Computed values

BiF3 (Pnma)
functional: PBEsol
lattice parameter a: 6.779 Å
b: 7.177 Å
cell parameter along the c axis: 4.379 Å
theoretical density: 8.292 g/cm3
experiment: a = 6.56, b = 7.017, c = 4.845 Å (powder XRD, on the paper's own axes); BiF3 (phase not stated): density 8.25 g/cm³ (293 K)

monoclinic CoO6Rb2Se2 (C2/m)
functional: PBE+U
lattice parameter a: 9.823 Å
b: 5.624 Å
cell parameter along the c axis: 7.359 Å
∠(a, c) of the conventional cell: 116.0 degrees

orthorhombic Ba3O9SnTi2 (Cmm2), -1.2% uniaxial deformation along [010]
functional: r²SCAN
lattice parameter a: 5.706 Å
b: 16.89 Å
cell parameter along the c axis: 4.144 Å
theoretical density: 6.408 g/cm3
mean distance to the closest neighbouring atom: 2.112 Å
shortest O–neighbor distance in the first coordination shell: 1.834 Å

tetragonal HfO2, biaxially strained by -2% in the (001) plane
functional: PBEsol
lattice parameter a: 3.481 Å
cell parameter along the c axis: 5.180 Å
theoretical density: 11.14 g/cm3
mean distance to the closest neighbouring atom: 2.037 Å
shortest O–neighbor distance in the first coordination shell: 2.037 Å
distance from oxygen to the furthest atom in its first coordination sphere: 2.037 Å
experiment: unstrained HfO2 (phase not stated): density 10.108 g/cm³ (X-ray diffraction)